Task: estimate the r²SCAN result for NbMnGe (space group P-62m).
Answer: formation energy -0.44 eV per atom

Q: What does the study of a defect (r²SCAN, against HSE06's band edges) give for interstitial Ni in AgPS (space group Pnma)?
A: The defect's formation energy in mid-gap, under the growth that favours it is 1.34 eV and the interstitial's formation energy in mid-gap, from its element is 0.21 eV.

Q: What does the study of doping limits (r²SCAN, against HSE06's band edges) give for SrCaPb (space group Pnma)?
A: The n-type doping limit below the conduction-band bottom is -0.62 eV and the p-type doping limit above the valence-band top is -0.73 eV.

Q: What does HSE give for YCuTe2 (space group P2/m)?
A: The calculated least direct gap is 1.21 eV and the calculated band gap with spin-orbit coupling is 0.52 eV.
Experimentally, YCuTe2 (low-temperature trigonal, P-3m1) has a band gap of 0.6 eV (ceramic).

Task: estimate the r²SCAN+U result for BaSiF6 (barium fluosilicate) (space group R-3m).
Answer: magnetic moment 0.00 μB per atom

Q: What does r²SCAN give for La2NH (space group R-3m)?
A: The density is 6.58 g/cm³, the energy above competing phases is 20 meV/atom, the cohesive energy is 4.79 eV/atom and the states at Fermi level is 0.45 per eV per atom.

Task: estimate the HSE result for YAlTeO6 (space group P-31c).
Answer: calculated least direct gap 5.76 eV

Task: estimate the r²SCAN result for the (110) surface of Mg15MoSi16O48 (space group Cm) (remark: may be polar).
Answer: surface energy 1.12 J/m²

Q: What does r²SCAN+rVV10 give for the β-molybdenum monoboride(150) surface (space group Cmcm)?
A: The work function is 4.72 eV.

Q: What does HSE give for tetragonal double perovskite Sr2CdWO6?
A: The calculated least direct gap is 4.64 eV and the calculated band gap with spin-orbit coupling is 4.57 eV.

Task: estimate the r²SCAN result for TaCoSi (space group Pnma).
Answer: elongation of the equilibrium shape 1, flatness of the equilibrium shape 1.01, share of the equilibrium shape on its main form of face 37 %, mean surface energy of the equilibrium shape 2.885 J/m², formation energy of a 5 nm particle -0.381 eV per atom and sphericity of the equilibrium shape 0.95

Task: estimate the r²SCAN result for the (0001) surface of Li4Mg (space group R-3m).
Answer: surface energy 0.51 J/m²

Task: estimate the HSE result for Cd15Be8PdO24 (space group P1).
Answer: calculated band gap 1.79 eV

Q: What does r²SCAN+rVV10 give for BeCdSn2P4 (space group I-4)?
A: The density is 4.49 g/cm³, the energy above competing phases is 23 meV/atom and the cohesive energy is 3.49 eV/atom.

Task: estimate the r²SCAN result for dilute-limit Ga incorporation in epsilon-cobalt metal (space group P4132).
Answer: heat of solution of Ga on Co's site -0.18 eV, heat of solution of Ga on Co's site at saturation 0.20 eV and change of volume by one atom of Ga on Co's site 3.5 Å³

Task: estimate the RPBE result for the Ti2Mo(001) surface (space group I4/mmm).
Answer: adsorption energy of H by RPBE -0.66 eV, adsorption energy of S by RPBE -3.46 eV and adsorption energy of H less that of S by RPBE 2.80 eV

Task: estimate the r²SCAN result for Ta3W6Mo (space group P21/m).
Answer: formation energy -0.10 eV per atom

Q: What does r²SCAN give for Tc3FeGa4 (space group P4/mmm) (remark: the magnetic order is undecided)?
A: The largest atomic moment is 2.57 μB, the magnetisation is 0.61 T, the size of the spin polarisation at Fermi level is 48 % and the lead of parallel spins over the best other order is 0.0 meV per magnetic atom.

Task: estimate the r²SCAN+U result for Cu3MgFe2O8 (space group C2/m).
Answer: density 5.28 g/cm³, energy above competing phases 55 meV/atom and states at Fermi level 0.06 per eV per atom

Q: What does r²SCAN give for dilute-limit Au incorporation in Zr3Ru4Ga (space group P4/mmm)?
A: The heat of solution of Au is 0.37 eV, the heat of solution of Au at saturation is 0.71 eV and the change of volume by one atom of Au is 5.2 Å³.

Task: estimate the HSE result for NiAl15W8O48 (space group C2) (remark: the magnetic order is undecided).
Answer: largest atomic moment 0.87 μB and magnetisation 0.02 T

Q: What does r²SCAN give for monoclinic Y2MoO6?
A: The bulk modulus is 126 GPa.

Q: What does r²SCAN+rVV10 give for AgBi3 (space group Imm2)?
A: The magnetic moment is 0.00 μB per atom.

Task: estimate the r²SCAN+rVV10 result for the (101) surface of Pb2ZrTiO6 (lead zirconate titanate 50/50) (space group P4mm).
Answer: surface energy 1.28 J/m²